Simulation summary

- PtCo2SrO6 (Cmmm, No. 65): DFT (r2SCAN) site magnetic moment (max.) 0.46 μB, saturation magnetisation μ_0M_s 0.18 T, abs((N_↑ − N_↓)/(N_↑ + N_↓)) at EF 89 %, lowest energy among non-FM spin configurations, referenced to FM 24.2 meV per magnetic atom
- SrIr2 (Fd-3m): DFT (r2SCAN) site magnetic moment (max.) 0.26 μB, saturation magnetisation μ_0M_s 0.10 T, abs((N_↑ − N_↓)/(N_↑ + N_↓)) at EF 4 %, lowest energy among non-FM spin configurations, referenced to FM 6 meV per magnetic atom
- FeRe2V2Si (Cmmm, No. 65): DFT (r2SCAN) site magnetic moment (max.) 1.74 μB, saturation magnetisation μ_0M_s 0.00 T, abs((N_↑ − N_↓)/(N_↑ + N_↓)) at EF 0.0 %, lowest energy among non-FM spin configurations, referenced to FM -63 meV per magnetic atom
- CsCl-type ZrN: DFT (r2SCAN) site magnetic moment (max.) 0.14 μB, saturation magnetisation μ_0M_s 0.13 T, abs((N_↑ − N_↓)/(N_↑ + N_↓)) at EF 19 %, lowest energy among non-FM spin configurations, referenced to FM 5 meV per magnetic atom
- PdRhLi3 (R-3m, No. 166): DFT (r2SCAN) site magnetic moment (max.) 0.80 μB, saturation magnetisation μ_0M_s 0.00 T, abs((N_↑ − N_↓)/(N_↑ + N_↓)) at EF 0.0 %, lowest energy among non-FM spin configurations, referenced to FM -8 meV per magnetic atom
- NiLiH3 (Cmcm, No. 63): DFT (r2SCAN) site magnetic moment (max.) 0.37 μB, saturation magnetisation μ_0M_s 0.00 T, abs((N_↑ − N_↓)/(N_↑ + N_↓)) at EF 0.0 %, lowest energy among non-FM spin configurations, referenced to FM -7 meV per magnetic atom
- BaCa3Pd (Pm-3m): DFT (r2SCAN) site magnetic moment (max.) 0.16 μB, saturation magnetisation μ_0M_s 0.03 T, abs((N_↑ − N_↓)/(N_↑ + N_↓)) at EF 47 %, lowest energy among non-FM spin configurations, referenced to FM 52 meV per magnetic atom
- RhMnAs (P4/nmm, No. 129): DFT (r2SCAN) site magnetic moment (max.) 3.80 μB, saturation magnetisation μ_0M_s 0.90 T, abs((N_↑ − N_↓)/(N_↑ + N_↓)) at EF 1 %, lowest energy among non-FM spin configurations, referenced to FM 21.6 meV per magnetic atom [expt.: RhMnAs (P-62m): ordered moment 3.55 μB (for Mn, roughly, at 6 K, by neutron diffraction)]
- rutile MnF2 (P42/mnm): hybrid DFT (HSE06) site magnetic moment (max.) 4.28 μB, saturation magnetisation μ_0M_s 0.00 T, lowest energy among non-FM spin configurations, referenced to FM -22 meV per magnetic atom [expt.: ordered moment 5 μB (rutile, for Mn)]
- ZnRuAc2 (P4/mmm, No. 123): DFT (r2SCAN) site magnetic moment (max.) 0.54 μB, saturation magnetisation μ_0M_s 0.04 T, abs((N_↑ − N_↓)/(N_↑ + N_↓)) at EF 20 %, lowest energy among non-FM spin configurations, referenced to FM 6.5 meV per magnetic atom
- Al3FeZr3Ge2 (P-62m, No. 189): DFT (r2SCAN) site magnetic moment (max.) 1.52 μB, saturation magnetisation μ_0M_s 0.00 T, abs((N_↑ − N_↓)/(N_↑ + N_↓)) at EF 0.0 %, lowest energy among non-FM spin configurations, referenced to FM -17.1 meV per magnetic atom
- NbFeCo2 (P4/mmm): DFT-PBE site magnetic moment (max.) 1.61 μB, saturation magnetisation μ_0M_s 0.41 T, abs((N_↑ − N_↓)/(N_↑ + N_↓)) at EF 14 %, lowest energy among non-FM spin configurations, referenced to FM 27 meV per magnetic atom
- PtRh3Ba2 (R-3m, No. 166): r²SCAN+rVV10 (remark: the magnetic order is undecided) site magnetic moment (max.) 0.19 μB, saturation magnetisation μ_0M_s 0.05 T, abs((N_↑ − N_↓)/(N_↑ + N_↓)) at EF 38 %, lowest energy among non-FM spin configurations, referenced to FM 1 meV per magnetic atom
- VAgS2 (P-6m2, No. 187): DFT (r2SCAN) site magnetic moment (max.) 0.85 μB, saturation magnetisation μ_0M_s 0.00 T, lowest energy among non-FM spin configurations, referenced to FM -26.5 meV per magnetic atom
- MnCoLi3O5 (C2/m, No. 12): r²SCAN+U (remark: the magnetic order is undecided) site magnetic moment (max.) 2.61 μB, saturation magnetisation μ_0M_s 0.00 T, lowest energy among non-FM spin configurations, referenced to FM 0.0 meV per magnetic atom
- MnNbSi (P-62m, No. 189): DFT (r2SCAN) site magnetic moment (max.) 2.82 μB, saturation magnetisation μ_0M_s 0.00 T, abs((N_↑ − N_↓)/(N_↑ + N_↓)) at EF 0.0 %, lowest energy among non-FM spin configurations, referenced to FM -80 meV per magnetic atom